Calculations on RuCuAl4 in R-3m with MACE-MPA-0 (machine-learned potential) yield a cell volume per atom of 17 Å^3/atom.

With LDA, we obtain for an isolated sheet of Bi5SbTe9 in No. 8 (1-layer-thick film) a VBM depth below vacuum of 5.4 eV.

Calculations on an isolated sheet of Sn2GeS2Se4 with PBEsol (remark: doubtful) yield a VBM depth below vacuum of 5.7 eV.

Calculations on a nitrogen atom occupying an oxygen lattice site (NO) (site 3 of 6) in MgZn2O3 in No. 156 (with 16.7% nitrogen) with PBEsol yield a computed gap between the highest occupied and lowest unoccupied levels of 0.000 eV.

With PBE, we obtain for an isolated sheet of AlGa5Se3S3 a computed largest energy gap near the Fermi level of 1.940 eV and a computed gap between the highest occupied and lowest unoccupied levels of 1.940 eV.

Calculations on Zn substituting for Li in LiInO2 in I41/amd (1 in 8) with r2SCAN yield a cell parameter a of 4.382 Å, a c lattice constant of 9.225 Å, an avg. dopant–NN distance (4 neighbors) of 2.136 Å and a relative variation of the volume per atom of 1.631 %.

With PBEsol, we obtain for TiGeSi2N4O2 in No. 1 a mean separation ⟨d⟩ between titanium and its 4 closest neighbors of 1.878 Å.

With PET-OMat-S (machine-learned potential), we obtain for Fe2CoNi in No. 63 a cell volume per atom of 11 Å^3/atom.

Calculations on a boron atom occupying a carbon lattice site (BC) (site 4 of 4) in Si2C3 in No. 119 (with 16.7% boron) with PBE yield a cell parameter a of 2.966 Å, a c lattice constant of 22.48 Å, an avg. dopant–NN distance (4 neighbors) of 2.010 Å and a relative variation of the volume per atom of 3.571 %.

With optB88-vdW, we obtain for the (010) Hf4ZrN5 surface in No. 71 (t_film = 4.5 Å) an electron work function of 3.1 eV.

With PBEsol, we obtain for a neutral Te vacancy (next to 3 Bi and 3 Ge) in a sheet of GeBiSbTe4 (28-atom cell) (remark: doubtful) a VBM depth below vacuum of 4.4 eV.

Measurements on Nb3Ir (Pm-3n) find a Debye temperature of 409 K (A15). With r2SCAN, we obtain for A15 Nb3Ir a Poisson's ratio from the Hill-averaged bulk and shear moduli of 0.296, a polycrystalline longitudinal sound velocity of 5.760 km s⁻¹, a vt (polycrystal) of 3.100 km s⁻¹ and a Debye temperature from elastic constants of 400.2 K.

Calculations on In4Al4AsP3Bi4 in No. 44 with PET-OMat-S (machine-learned potential) yield a bulk modulus K of 45 GPa.

With PBEsol, we obtain for a cadmium atom occupying an aluminum lattice site (CdAl) in AgCuAl in No. 44 (with 20% cadmium) a density of states within about 0.4 eV of the Fermi energy of 0.228 states/eV per atom.

With HSE06@PBE, we obtain for the (111) surface of cuprite-type Ag2O in Pn-3m (10.7 Å film) a VBM depth below vacuum of 5.9 eV.

When WS2 (P63/mmc) is measured, the formation enthalpy is -259.4 kJ/mol (thermochemical tables). Calculations on 2H-WS2 in P63/mmc with rev-vdW-DF2 yield a heat of formation of -1.0 eV atom⁻¹.